Task: estimate the LDA result for ordered ZrSe0.5S0.5 (No. 44).
Answer: volume per atom 18.2 Å³/atom

Measurements on Sb (Pm-3m) find a volume of 31.55 Å³/atom (diffraction).
Q: What does PBEsol give for simple cubic Sb?
A: The volume per atom is 28.6 Å³/atom.

Q: What does PET-MAD-S 1.6 (machine-learned potential) give for Ca4PNbS8 (C2/m)?
A: The volume per atom is 22.6 Å³/atom.

Q: What does PBEsol give for ZrTa2N3 (No. 187)?
A: The volume per atom is 11.1 Å³/atom.

Experiment gives unstrained CrNiO4 (Cmcm) a volume of 11.51 Å³/atom (diffraction).
Q: What does MACE-MPA-0 (machine-learned potential) give for CrNiO4 (No. 63) ((001) biaxial strain, ε = -0.8%)?
A: The volume per atom is 12.2 Å³/atom.

Task: estimate the PET-MAD-S 1.6 (machine-learned potential) result for V2Ti2WC5 (No. 160) ((0001) biaxial strain, ε = +1.6%).
Answer: volume per atom 9.9 Å³/atom

Task: estimate the PBEsol result for PbMg (No. 51) (+2% uniaxial deformation along [010]).
Answer: volume per atom 25.4 Å³/atom

Task: estimate the PBEsol result for Ba2TiSnO6 (Fm-3m).
Answer: volume per atom 13.3 Å³/atom

Q: What does r2SCAN+rVV10 give for PbYPS (No. 123) ((001) biaxial strain, ε = -4.5%)?
A: The volume per atom is 22.4 Å³/atom.

Q: What does LDA give for Sn4PbTe5 (No. 139) ((100) biaxial strain, ε = +1%)?
A: The volume per atom is 31.7 Å³/atom.

Q: What does MACE-MPA-0 (machine-learned potential) give for Al2GaAs3 (No. 119)?
A: The volume per atom is 23.5 Å³/atom.

When unstrained OsAs2 (Pnnm) is measured, the volume is 16.82 Å³/atom (diffraction).
Q: What does LDA give for omeiite (OsAs2) ((010) biaxial strain, ε = +0.5%)?
A: The volume per atom is 17.0 Å³/atom.

Task: estimate the MACE-MPA-0+D3(BJ) (machine-learned potential) result for Ti2HfSiO8 (No. 6).
Answer: volume per atom 10.3 Å³/atom

Q: What does PBE give for AgMo (No. 51)?
A: The volume per atom is 16.5 Å³/atom.

Q: What does PET-OMat-S (machine-learned potential) give for Y2Sc3AlN6 (P3m1) (+1% biaxial strain in the (0001) plane)?
A: The volume per atom is 12.2 Å³/atom.

Task: estimate the PBEsol result for Ti3CN2 (No. 71) ((010) biaxial strain, ε = +2.4%).
Answer: volume per atom 9.9 Å³/atom